PET-MAD-S 1.6+D3(BJ) (machine-learned potential) run on ordered GaSe0.625S0.375 in P3m1, #156, +2% biaxial strain in the (0001) plane finished: atomic volume = 23.9 Å3/atom
GGA-PBEsol run on purple plague (AuAl2) in Fm-3m finished: atomic volume = 18.1 Å3/atom; vs observed: volume 18.00 Å³/atom (diffraction)
PET-OMat-S (machine-learned potential) run on MgPbSSe in R3m, #160, -2.4% uniaxial strain along [0001] finished: atomic volume = 23.6 Å3/atom
GGA-PBEsol run on N2Sc3Ti in P6_3/mmc, #194, at 6 GPa finished: atomic volume = 13.8 Å3/atom
PET-OMat-S+D3(BJ) (machine-learned potential) run on Be4Te5Zn in I-4m2, #119 finished: atomic volume = 23.0 Å3/atom
r²SCAN run on AlAs2Sb in P3m1, #156 finished: atomic volume = 29.2 Å3/atom
MACE-MPA-0 (machine-learned potential) run on CuF8Mn2Sr in Cmmm, #65 finished: atomic volume = 15.0 Å3/atom
GGA-PBEsol run on Ag2CaGa4Y in Amm2, #38, -3% uniaxial strain along [100] finished: atomic volume = 18.8 Å3/atom
CHGNet 0.3.0 (machine-learned potential) run on Fe4PtAl2 in R-3m, at 2 GPa finished: atomic volume = 12.4 Å3/atom
r²SCAN run on ordered InP0.375Sb0.625 in Cm, #8, Cm order with 42% unlike pairs finished: atomic volume = 31.4 Å3/atom
r²SCAN run on Mg2Au2Ga in P4/mbm finished: atomic volume = 18.5 Å3/atom
GGA-PBEsol run on PuTl3 in Pm-3m, +3% biaxial strain in the (111) plane finished: atomic volume = 26.8 Å3/atom